Calculated properties

Sb4Te3 [R-3m] by r2SCAN+rVV10 → mass density 6.41 g cm⁻³, formation energy with respect to competing phases 1 meV per atom, crystal binding energy relative to isolated atoms 2.76 eV atom⁻¹, density of states at the Fermi level 0.04 per eV per atom
GeI2 [P63mc] by r2SCAN+D4 → volume 36.3 Å^3/atom [lab value: GeI2 (P-6m2): volume 32.94 Å³/atom (diffraction)]
Mn5H2F8 [Pmn21] by r2SCAN+U → magnetic moment per atom 0.33 Bohr magnetons per atom
CoO [P1] by r2SCAN+U → mass density 6.42 g cm⁻³, formation energy with respect to competing phases 22 meV per atom [lab value: CoO (fcc, Fm-3m): density 6.45 g/cm³]
OsNbB [P-62m] by r2SCAN → magnetic moment per atom 0.00 Bohr magnetons per atom
VF2 [Pbcn] by r2SCAN+U+rVV10 → computed electronic band gap 2.62 eV
AlB3O6 [I212121] by PBE → E_form -2.49 eV atom⁻¹
YCl3 [C2/m] by r2SCAN+rVV10 → volume 30.0 Å^3/atom [lab value: volume 31.05 Å³/atom (diffraction)]
ScBeYO4 [Pnma], compare: mixture by LDA against the same mixture → E(compound) − E(competing-phase mixture) in DFT-LDA 31 meV per atom
Tm4Ra3O9 [R-3] by HSE06 (remark: 4f levels left out) → computed electronic band gap 4.72 eV
Ni4FeO5 [I4/m] by r2SCAN linear response, mean field → Néel temperature in the mean-field approximation (linear response) 524 K
TaCu2LiSe4 [P-42m] by HSE06 → computed minimum vertical gap between the valence and conduction bands 2.82 eV, mass density 5.06 g cm⁻³, formation energy with respect to competing phases -7 meV per atom
Sc9Cl11 [Amm2] by r2SCAN → E_form -1.82 eV atom⁻¹
CsLiCdS2 [I-4m2] by HSE06 → computed electronic band gap 3.19 eV
NiCs2O2 [I4/mmm] by HSE06 → electronic band gap at the HSE06 level 4.21 eV
MnBaGe [Amm2] by r2SCAN (remark: the magnetic order is undecided) → magnetic moment per atom 0.53 Bohr magnetons per atom